formula	space group	system	theory	remark	result	measured
Rb3NaRu2O8	P-3m1	neutral O vacancy	r²SCANh	-	change of the net moment by a vacancy 0.00 μB	-
monoclinic Zn₁₆Si₁₆Sb₃₁P(111̄) surface	C2	-	r2SCAN meta-GGA	-	surface energy 0.62 J/m²	-
monoclinic La₄MgMo₂O₁₂	C2/m	-	r²SCAN+U	-	shear modulus 46 GPa; Young's modulus 124 GPa	-
orthorhombic Sr₂Pb	Pnma	-	r2SCAN meta-GGA	-	bulk modulus 25 GPa	-
monoclinic Sr₂SiTe₂Se₂	P2₁/m	-	r²SCAN+rVV10, with faces that a learned potential relaxed and DFT didn't	-	formation energy of a 5 nm particle, from slabs that a learned potential relaxed and DFT didn't -1.318 eV per atom	-
rhombohedral FeCo₅Al₄	R3̄m	-	r2SCAN meta-GGA	-	mean energy of a set of vacancies 1.40 eV	-
orthorhombic Y₄Ni₃Ge	Pmm2	-	r2SCAN meta-GGA	-	root-mean-square Fermi velocity 3.05 10⁵ m/s; plasma frequency along a 3.25 eV; plasma frequency along b 3.45 eV; plasma frequency along c 1.70 eV	-
Sr3WO6	P21/c	gap: HSE06, wavelength: 589, thickness: 500	an independent-particle absorption spectrum (r²SCAN, shifted to HSE06's gap)	-	calculated height of the onset of absorption above the band gap 0.37 eV; refractive index at 589 nm 2.03; birefringence at 589 nm 0.021	-
triclinic (pentafluorophenyl)silver(I)	P1̄	-	r²SCAN+rVV10	-	volume 13.4 Å³ per atom	AgC6F5 (Cmcm): volume 13.15 Å³/atom (173 K, diffraction)
Zr4SiN2	Cmcm	-	r2SCAN meta-GGA	-	formation energy -1.42 eV per atom	-
monoclinic Hf₁₅OsGe₁₆	Cm	-	GGA-PBEsol	-	net magnetic moment 0.00 μB per atom	-
rhombohedral CdInAsS	R3m	-	a search for surface states (r²SCAN+rVV10)	may differ on a face or cut of like energy	calculated reach of empty surface states into the gap 0.00 eV; calculated reach of filled surface states into the gap 0.00 eV; calculated part of the gap that surface states fill 0.00 eV	-
rhombohedral Ni₂Fe₃Nb(PO₄)₆	R3	-	r²SCAN+U	-	density 3.61 g/cm³; energy above competing phases 26 meV/atom	-
tetragonal CuHgTe₂(103) surface	I4̄2d	-	RPBE	relaxed again to a volume 10% larger than its try's	adsorption energy of H by RPBE 0.10 eV	-
SrAl2Te4	I422	-	derived from HSE06, and from the study of doping limits (r²SCAN+rVV10, against HSE06's band edges)	-	span between the two doping limits 1.65 eV	-
monoclinic Mg₂VO₃	C2/m	-	HSE06 hybrid DFT	-	calculated band gap 3.38 eV	-
monoclinic W₂NiP₃(100) surface	C2/m	-	RPBE	-	adsorption energy of H by RPBE -0.62 eV	-
hexagonal Zr₃SnN₂(101̄0) surface	P6₃/mmc	-	RPBE	on (10−10), next to Sn and Zr	barrier to splitting adsorbed N2 in RPBE 1.92 eV; barrier to splitting gaseous N2 in RPBE 1.35 eV; transition-state energy for splitting N2 in RPBE 1.353 eV	-
CrIn3Al8Sb12	P1	(1-32) surface	r²SCAN+rVV10	-	surface energy 0.69 J/m²	-
orthorhombic Ti₂VO₅	Cmcm	-	r²SCAN+U	-	shear modulus 74 GPa; Young's modulus 197 GPa	-
Sr12Al14O33	I-4	(100) surface	r2SCAN meta-GGA	-	surface energy 0.99 J/m²	-
tetragonal Fe₇Ni₅	P4/mmm	-	r2SCAN meta-GGA	-	formation energy -0.07 eV per atom	-
monoclinic Ca₈Mn₁₅CoSb₁₆	Cm	-	r²SCAN+rVV10	-	volume 25.7 Å³ per atom	-
tetragonal SrCuO₂	-	element: Cu	PBEsol+U+V (U and V by linear response)	-	largest moment of an atom by PBEsol+U+V 0.60 μB	-